{"formula": "MnP-type nickel monosilicide", "case": "ε_biax = -0.8% in the (001) plane", "xc": "PBEsol", "a-axis length [Å]": 5.076, "b [Å]": 3.325, "length of lattice vector c [Å]": 5.556, "calculated density [g/cm³]": 6.146, "average distance from each atom to its closest neighbor [Å]": 2.259, "shortest center-to-vertex distance in the Si coordination polyhedron [Å]": 2.259, "experimental value": "NiSi (Pnma): a = 5.175, b = 3.332, c = 5.609 Å (diffraction, on the paper's own axes); unstrained NiSi (B31 (MnP type), Pnma): density = 5.86 g/cm³"}